Computed values

| crystal | space group | case | method | remark | result | observed |
|---|---|---|---|---|---|---|
| tetragonal diruthenium trisilicide | - | biaxial ε∥ = +1.5%, (001) plane | PBEsol | - | unit-cell edge length a 5.633 Å; c-axis length 8.741 Å; crystallographic density Dx 6.858 g/cm3; mean nearest-neighbor separation 2.335 Å; shortest Si nearest-neighbour distance 2.311 Å; longest Si bond length in the first coordination shell 2.441 Å | unstrained Ru2Si3 (tetragonal, P-4c2): a = 5.52 Å, density 6.96 g/cm³ (300 K) |
| hexagonal Zr6TiTe2 | No. 189 | - | PBEsol | - | average volume per atom 21 Å3/atom | - |
| cubic zirconium(III) nitride | No. 225 | with the lattice vectors of TiN | PET-OMAD-S (machine-learned potential) | - | Hill shear modulus 251.1 GPa; aggregate Young's modulus Y (VRH) 667.9 GPa; elastic constant C11 1482 GPa; elastic constant C12 242.0 GPa; elastic constant C44 122.6 GPa; Voigt-Reuss-Hill Poisson ratio ν_VRH 0.330 | unstrained ZrN (cubic rocksalt, Fm-3m): shear modulus 157 GPa; unstrained ZrN (fcc, Fm-3m): Young's modulus 510 GPa |
| cubic BaFeO3 | Pm-3m | no spin | PBEsol | - | average volume per atom 11 Å3/atom | BaFeO3 (R3m): volume 13.08 Å³/atom (293 K, diffraction) |
| ScGaAlN3 | Cmmm | - | PBE | - | ΔEf -0.9 eV/atom | - |
| hcp La | P63/mmc | - | r2SCAN | doubtful | mean magnitude of the group velocity on the Fermi surface 3.570 10⁵ m/s | - |
| hexagonal GdAuIn | No. 189 | applied [11-20]–[0001] shear of +1.5% | CHGNet 0.3.0 (machine-learned potential) | - | energy difference ΔE with respect to the unstrained lattice 0.239 meV atom⁻¹; shear stress 0.218 GPa | - |
| trigonal CdZn5S5Se | No. 156 | biaxial ε∥ = -2%, (11-20) plane | MACE-MPA-0 (machine-learned potential) | - | average volume per atom 21 Å3/atom | - |
| Ti3Co3PbSi2 | P-62m | - | PBEsol | - | ΔEf -0.5 eV/atom | - |
| trigonal In3GaTeSe3 | No. 156 | P = 0.5 GPa | PET-OMat-S+D3(BJ) (machine-learned potential) | - | frequency of the lowest Γ-point optical mode (negative values denote imaginary frequencies) 18.57 1/cm | - |
| rhombohedral Zr3Si3N8 | No. 146 | - | PBE | - | effective mass of electrons 0.96 mₑ | - |
| monoclinic Hf2ZrTiS8 | No. 10 | biaxial ε∥ = -2%, (001) plane | PBE | doubtful: the gap is so narrow that the bands may be inverted | hole effective mass (harmonic mean over directions) 0.342 mₑ | - |
| W3MoSe8 | P-6m2 | - | r2SCAN | doubtful | effective mass of electrons 0.59 mₑ | - |
| monoclinic Fe7Co | No. 10 | under uniaxial strain of -2% in the [010] direction | PBEsol | - | theoretical band gap 0.0 eV | - |
| rhombohedral MnCoC2O6 | No. 148 | - | PET-OMat-S (machine-learned potential) | not the ground state | elastic constant C44 42.31 GPa | - |
| rhombohedral Ca2LaFeO6 | No. 148 | - | PET-OMat-S (machine-learned potential) | - | elastic constant C44 42.07 GPa; Voigt-Reuss-Hill Poisson ratio ν_VRH 0.302; polycrystalline longitudinal sound velocity 6.062 km/s; polycrystalline shear wave velocity 3.231 km/s; Debye temperature (elastic) 449.7 K | - |
| tetragonal NiMgZn2 | No. 123 | - | PBE | doubtful | mean magnitude of the group velocity on the Fermi surface 6.983 10⁵ m/s | - |
| hexagonal NaNbS2 | No. 194 | biaxial ε∥ = -3.6%, (10-10) plane | PBE | - | average volume per atom 17 Å3/atom | unstrained NaNbS2 (P63/mmc): volume 17.81 Å³/atom (diffraction) |
| rhombohedral Ga2Al3As4Sb | No. 160 | - | PBE | - | unit-cell edge length a 4.130 Å; c-axis length 50.63 Å; crystallographic density Dx 4.275 g/cm3; mean nearest-neighbor separation 2.502 Å; shortest Ga nearest-neighbour distance 2.489 Å; longest Ga bond length in the first coordination shell 2.518 Å | - |
| monoclinic Ga5AlN6 | No. 8 | - | PET-OMat-S (machine-learned potential) | - | bulk modulus B 172 GPa | - |
| monoclinic In2GaAlN4 | No. 6 | +2% strain along the [010] axis, no transverse cell relaxation | HSE06@PBE | - | theoretical lowest direct bandgap 1.633 eV | - |
| orthorhombic Cd4S2SeTe | No. 25 | P = 3 GPa | LDA | - | density of electronic states g(E) within roughly 0.2 eV on either side of the Fermi level 0.172 states/eV per atom | - |
| hexagonal HfNbN2 | No. 187 | under uniaxial strain of -1% in the [11-20] direction | SevenNet-0 (machine-learned potential) | - | frequency of the lowest Γ-point optical mode (negative values denote imaginary frequencies) 115.0 1/cm | - |
| orthorhombic AgLiS | No. 63 | ε_biax = +2% in the (010) plane, all other strains zero | LDA | - | energy difference ΔE with respect to the unstrained lattice 2.314 meV atom⁻¹; mean in-plane stress σ∥ (positive = tensile) 1.172 GPa | - |